We ran r2SCAN on M'-ytterbium tantalate (remark: the magnetic order is undecided) and found that its magnetization M is 0.2 μ_B/atom. When it is measured, the saturation moment per atom is 0.249 μB (M' monoclinic, powder, isothermal magnetization up to 14 T).

We ran r2SCAN on tetragonal RuTaO4 [#109] (remark: the magnetic order is undecided) and found that its magnetization M is 0.2 μ_B/atom.

We ran r2SCAN on monoclinic cesium hydrogen selenate [#14] and found that its magnetization M is 0.0 μ_B/atom.

We ran r2SCAN on β-copper(I) iodide [#186] and found that its magnetization M is 0.0 μ_B/atom.